DFT results

monoclinic ordered Zr0.5Ti0.5Si [P21/m], +1.6% (001) biaxial strain | DFT-PBE | volume 16.7 Å3/atom
monoclinic Ge2Sb2Te5 [Cm], uniaxial strain ε = +2.4% along [010] | DFT-PBEsol | strain energy Es 6.628 meV per atom | σ_uniaxial (tensile > 0) 2.825 GPa
hexagonal GaI3O9 [P63] | HSE03 | computed Eg^dir 4.294 eV; vs expt.: optical gap 3.94 eV (at an unstated temperature, by optical measurement)
orthorhombic ordered RbTa0.5Nb0.5O3 [Pmm2] | SevenNet-l3i5 (machine-learned potential) | VRH shear modulus G 30.82 GPa | E_VRH 79.43 GPa | Poisson's ratio from the Hill-averaged bulk and shear moduli 0.288 | polycrystalline longitudinal sound velocity 4.475 km s⁻¹ | transverse acoustic velocity vT in polycrystalline form 2.440 km s⁻¹ | θD from elastic constants 313.0 K
tetragonal BaAg2V2O7 [I4/mmm] | DFT-r2SCAN | computed gap between occupied and unoccupied bands at the sampled k-points (may overestimate the band gap, reported as 0 below 0.1 eV) 0.36 eV
monoclinic InSe [C2/m], +2.25% strain along the [010] axis, no transverse cell relaxation | PBE+D3 | strain energy Es 2.954 meV per atom | σ_uniaxial (tensile > 0) 1.522 GPa
SiGe5N8 [Pm], -2.4% biaxial strain in the (001) plane | DFT-PBEsol | length of lattice vector a 7.815 angstrom | b-axis lattice constant 2.994 angstrom | length of lattice vector c 8.096 angstrom | theoretical density 5.034 g cm⁻³ | ⟨dNN⟩ 1.799 angstrom | minimum first-shell distance around Si 1.741 angstrom
orthorhombic PtSn4 [Ccce], +1.5% (001) biaxial strain | DFT-PBE | DOS within ~0.2 eV of EF 0.344 states/eV per atom
hexagonal MoReTe4 [P-6m2], external pressure of 1.5 GPa | rVV10 | volume change -3.668 %
V2CrB [Pnma] | DFT-PBE | maximum spin magnetic moment on a single atom 0.000 Bohr magnetons
monoclinic TiNb5 [P2/m] | DFT-PBE | theoretical density 7.894 g cm⁻³ | ⟨dNN⟩ 2.819 angstrom | length of lattice vector a 2.844 angstrom | b-axis lattice constant 4.626 angstrom | length of lattice vector c 8.192 angstrom | angle β between the conventional lattice vectors a and c 90.95 °
A15 Nb3Al [Pm-3n], +0.5% biaxial strain in the (110) plane | PET-OMat-S (machine-learned potential) | volume 17.8 Å3/atom
tetragonal ZrS2 [P42/nmc] | DFT-PBE | theoretical density 4.130 g cm⁻³ | ⟨dNN⟩ 2.555 angstrom | length of lattice vector a 4.417 angstrom | length of lattice vector c 6.404 angstrom | average distance from the S site to its 2 nearest neighbors 2.555 angstrom; vs expt.: ZrS2 (hexagonal, P-3m1): density 3.87 g/cm³
ordered Sn0.375Ge0.625S0.5Se0.5, two-dimensional structure, biaxial in-plane strain ε = +1% | DFT (LDA) | computed electronic band gap 0.71 eV
tetragonal LaBiAl2O6 [P42/mcm] | DFT-PBEsol | energy relative to the ordered I-42m structure 2.732 meV per atom | hole effective mass mh* harmonically averaged over directions 1.035 m_0
orthorhombic CuZr [Cmcm], +3% (100) biaxial strain | EAM (force field) (remark: doubtful: it relaxed to a cell whose proportions differ from the given one's by over 8%) | volume 18.8 Å3/atom
trigonal GaAl2N3 [P3m1] | GW (G₀W₀@PBE) | computed electronic band gap 4.20 eV; vs expt.: GaAl2N3 (alloy, P63mc): band gap 4.87 eV (film, optical transmittance and reflectance)
Co4Zr3Ge6 [I4/mmm] | DFT-PBE | volume 15.7 Å3/atom
In3GaAs4 [P-43m] | MACE-MPA-0+D3(BJ) (machine-learned potential) | volume 27.3 Å3/atom
monoclinic Al6P5As [Cm] | HSE06@PBE | computed electronic band gap 1.16 eV
Li3BN2 [I41/amd] | DFT-PBEsol | computed electronic band gap 3.24 eV
Sc2O2Se [I4/mmm], at 5 GPa | DFT-PBE | hole effective mass mh* harmonically averaged over directions 0.478 m_0
B2 YMg [Pm-3m] | DFT-PBEsol | K0 44 GPa; vs expt.: bulk modulus 42 GPa (Voigt average from measured stiffnesses)
hexagonal ordered Ta0.5Nb0.5C [P-6m2] | DFT-PBEsol | K0 261 GPa
orthorhombic Ta2As3 [Pnma] | DFT-PBEsol | volume 17.6 Å3/atom
paraelectric LiNbO3 | DFT-r2SCAN | computed Eg^dir 3.080 eV; vs expt.: LiNbO3 (R3c): smallest direct gap 4.12 eV (optical absorption)
orthorhombic CuHfTiSb3 [Pmm2] | PET-OMat-S (machine-learned potential) (remark: without LO-TO splitting) | highest-frequency Γ mode without LO–TO splitting 222 cm^-1
BiNbSe4, two-dimensional structure | HSEsol | electron work function 5.67 eV
rhombohedral ordered CdSe0.5Te0.5 [R3m], +1.2% (0001) biaxial strain | DFT-PBE | length of lattice vector a 4.587 angstrom | length of lattice vector c 21.99 angstrom | theoretical density 5.362 g cm⁻³ | ⟨dNN⟩ 2.740 angstrom | minimum first-shell distance around Cd 2.682 angstrom | first-shell Cd bond distance (max.) 2.864 angstrom
rhombohedral ordered Sc0.5In0.25Al0.25N [R-3m] | DFT-PBEsol | εs 36.5
rhombohedral BaFe2SnO6 [R3] | DFT-PBEsol | total magnetic moment per atom 0.00 μB per atom
rhombohedral VW2N3 [R32] | DFT (LDA) | DOS within ~0.4 eV of EF 0.483 states/eV per atom